When delta′-NbN (at 1.5 GPa, started as NiAs type) is calculated with r2SCAN meta-GGA, the volume is 10.8 Å³/atom. When NbN (P63/mmc) at ambient pressure is measured, the volume is 10.55 Å³/atom (diffraction). We ran PET-OMat-S (machine-learned potential) on Ir₂Co₂RhAl₅ (C2/m, No. 12) and found that its volume is 12.9 Å³/atom. When L21 VCo₂Si is calculated with HSE12s, the volume is 11.4 Å³/atom. We ran BLYP on AgHgCdSiS₄ (I4̄, No. 82) and found that its volume is 26.5 Å³/atom. When ZrSi₇C₃Ge₅ (R3m, No. 160) is calculated with DFT (PBEsol), the volume is 17.5 Å³/atom. We ran r2SCAN meta-GGA on InAl₃N₂P₂ (P3m1, No. 156) and found that its volume is 16.1 Å³/atom. We ran r2SCAN meta-GGA on stannite-type Cu₂HgSnS₄ (-3% uniaxial strain along [100]) and found that its volume is 21.2 Å³/atom. When ordered Nb₃In₀.₅Ga₀.₅ (Pm3̄, No. 200) (+1.2% uniaxial strain along [111]) is calculated with r2SCAN meta-GGA, the volume is 18.0 Å³/atom. When Ta₃Ti₃WIr₅ (Cmm2, No. 35) (at 5 GPa) is calculated with r2SCAN meta-GGA, the volume is 15.2 Å³/atom. When Pb₂Zn₂SSe₃ (R3m, No. 160) is calculated with PET-OMAD-S (machine-learned potential), the volume is 27.6 Å³/atom. We ran r2SCAN+rVV10 on Zr₂TaS₆ (C2/m, No. 12) and found that its volume is 21.6 Å³/atom. When NpNi2Si2 (I4/mmm) is calculated with r2SCAN meta-GGA, the volume is 14.9 Å³/atom. We ran DFT (PBEsol) on TaV₃Pt₄ (Pmm2, No. 25) and found that its volume is 14.8 Å³/atom. We ran MS1 on PtNi2Cu2Al5 (P4mm) and found that its volume is 12.7 Å³/atom. When La₂PtO₄ (I4/mmm, No. 139) is calculated with r2SCAN meta-GGA, the volume is 15.2 Å³/atom. When 1T-NbS₂ is calculated with GFN1-xTB (tight binding), the volume is 15.3 Å³/atom. When C9H4Cl3IO (P-1) is calculated with r2SCAN+D3(BJ), the volume is 15.0 Å³/atom. Experimentally, it has a volume of 15.76 Å³/atom (296 K, diffraction). We ran PBEsol+D3 on 4H-ZnS and found that its volume is 18.7 Å³/atom. As measured, it has a volume of 19.81 Å³/atom (4-layer polytype, diffraction). We ran r2SCAN meta-GGA on YNi₃ (R3̄m, No. 166) and found that its volume is 14.1 Å³/atom. In experiments on YNi3 (R-3m), the volume is 14.57 Å³/atom (diffraction). When SrAg₂S₂ (I4₁/amd, No. 141) (-0.75% uniaxial strain along [100]) is calculated with HSE06 hybrid DFT, the volume is 24.2 Å³/atom. When cubic SrVO₃ (Pm3̄m, No. 221) is calculated with SevenNet-l3i5 (machine-learned potential), the volume is 11.9 Å³/atom. In the lab, it shows a volume of 11.33 Å³/atom (diffraction). We ran r2SCAN meta-GGA on Ta₇Cu₆ (R3̄m, No. 166) (+0.5% biaxial strain in the (0001) plane) and found that its volume is 15.0 Å³/atom. We ran r2SCAN meta-GGA on Sc5Co4Ge (P4/mmm) and found that its volume is 16.2 Å³/atom. We ran MACE-MPA-0 (machine-learned potential) on Co₄Rh₅Zn (P4/mmm, No. 123) and found that its volume is 13.1 Å³/atom.